HSEsol run on skutterudite rhodium triarsenide finished: bulk modulus = 145 GPa; vs experimental value: bulk modulus 130 GPa (skutterudite)
revTPSS run on silver (Ag) (Fm-3m, No. 225) finished: bulk modulus = 124 GPa; vs experimental value: bulk modulus 100.7 GPa (fcc)
HSEsol run on rhenium tetraboride (ReB4) (P63/mmc, No. 194) finished: bulk modulus = 344 GPa
MS2, Reuss's bound, as under hydrostatic pressure run on BaV2O6·H2O (P212121, No. 19) finished: bulk modulus = 30 GPa
revPBE+D3 run on titanium tin carbide MAX phase (P63/mmc, No. 194) finished: bulk modulus = 156 GPa; vs experimental value: bulk modulus 152 GPa (211 MAX phase, hexagonal, powder, 300 K, high-pressure synchrotron XRD in DAC)
PBEsol, Reuss's bound at 300 K, on the crystal relaxed again in that run on NaCrSi2O6 (C2/c, No. 15) finished: bulk modulus = 121 GPa; vs experimental value: bulk modulus 127.5 GPa (single crystal, single-crystal X-ray P-V data to 9.28 GPa)
r2SCAN+rVV10, Reuss's bound, as under hydrostatic pressure run on rhombohedral bismuth telluride finished: bulk modulus = 28 GPa; vs experimental value: bulk modulus 37.4 GPa (at room temperature)
r2SCAN+U, Reuss's bound at 300 K run on Ni2SiO4 (Fd-3m) finished: bulk modulus = 216 GPa; vs experimental value: bulk modulus 223 GPa (γ, spinel, powder, isothermal, assumed K' = 4.0, hydrostatic X-ray compression)
BLYP run on sillenite Bi12GeO20 finished: bulk modulus = 40 GPa; vs experimental value: bulk modulus 63 GPa (powder, synchrotron X-ray diffraction under pressure)
PBEsol run on AlB2-type zirconium diboride finished: bulk modulus = 251 GPa; vs experimental value: bulk modulus 218 GPa
PBEsol run on hematite (iron(III) oxide) finished: bulk modulus = 174 GPa; vs experimental value: bulk modulus 206.6 GPa (adiabatic)
HSEsol run on A-lanthana finished: bulk modulus = 130 GPa; vs experimental value: bulk modulus 102 GPa (powder, high-pressure X-ray diffraction)
LDA run on rock-salt sodium chloride (Fm-3m, No. 225) finished: bulk modulus = 32 GPa; vs experimental value: bulk modulus 24 GPa (rock salt)
AM05 run on neodymium hexaboride (NdB6) (Pm-3m, No. 221) finished: bulk modulus = 180 GPa; vs experimental value: bulk modulus 205 GPa (200 K, from elastic constants)
PBE+D3, Reuss's bound, as under hydrostatic pressure run on antiferroelectric potassium cyanide finished: bulk modulus = 16 GPa; vs experimental value: KCN (cubic, Fm-3m): bulk modulus 14.3 GPa (single crystal, 298 K, derived from single-crystal elastic constants)
r2SCAN+D4 run on cubic rubidium borohydride (F-43m, No. 216) finished: bulk modulus = 15 GPa; vs experimental value: RbBH4 (Fm-3m): bulk modulus 14.5 GPa
PET-MAD, Reuss's bound at 300 K, on a structure that the potential relaxed and DFT didn't run on beryllium (Be) (P63/mmc, No. 194) finished: bulk modulus = 114 GPa; vs experimental value: bulk modulus 110 GPa (hcp, 298 K, annealed)
HSEsol run on CsCl-type cesium iodide (Pm-3m, No. 221) finished: bulk modulus = 12 GPa; vs experimental value: bulk modulus 12.7 GPa
BEEF-vdW run on B1 yttrium antimonide finished: bulk modulus = 58 GPa; vs experimental value: bulk modulus 58 GPa (synchrotron powder X-ray diffraction under pressure)
RPBE run on LiSAF (LiSrAlF6) (P-31c, No. 163) finished: bulk modulus = 52 GPa
vdW-DF2 run on hcp cobalt finished: bulk modulus = 177 GPa; vs experimental value: bulk modulus 183 GPa
vdW-DF2 run on sodium manganese trifluoride (NaMnF3) (Pnma, No. 62) finished: bulk modulus = 63 GPa
PBE run on monazite lanthanum phosphate finished: bulk modulus = 102 GPa; vs experimental value: bulk modulus 125 GPa (single crystal, high-pressure single-crystal X-ray diffraction)
vdW-DF2 run on B2 cobalt aluminide finished: bulk modulus = 162 GPa; vs experimental value: bulk modulus 162 GPa (CsCl type)
PBEsol run on vanadium (V) (Im-3m, No. 229) finished: bulk modulus = 198 GPa; vs experimental value: bulk modulus 161.9 GPa (bcc)
r2SCAN+rVV10, Reuss's bound, as under hydrostatic pressure run on titanium(III) oxychloride (TiOCl) (Pmmn, No. 59) finished: bulk modulus = 30 GPa; vs experimental value: bulk modulus 31 GPa (orthorhombic layered oxyhalide, ambient-pressure phase, 300 K, synchrotron x-ray powder diffraction)
RPBE run on diopside (calcium magnesium metasilicate) (C2/c, No. 15) finished: bulk modulus = 86 GPa; vs experimental value: bulk modulus 108 GPa (diopside, single crystal, 298 K)
MS2 run on Zn4Si2O7(OH)2·H2O (Imm2) finished: bulk modulus = 85 GPa; vs experimental value: bulk modulus 74.2 GPa (hemimorphite, single crystal, 298 K, adiabatic, Hashin-Shtrikman average from single-crystal moduli, Brillouin spectroscopy)
vdW-DF2 run on gray arsenic (remark: it relaxed far from the starting structure) finished: bulk modulus = 21 GPa; vs experimental value: bulk modulus 63.1 GPa (298 K)
vdW-DF-cx run on tetragonal spinel trimanganese tetraoxide finished: bulk modulus = 132 GPa; vs experimental value: bulk modulus 137.4 GPa
revTPSS, Reuss's bound, as under hydrostatic pressure run on 1T-titanium diselenide finished: bulk modulus = 19 GPa
RPA run on Ti2CS (P63/mmc), on the r2SCAN structure finished: bulk modulus = 183 GPa; vs experimental value: bulk modulus 145 GPa (sound velocities)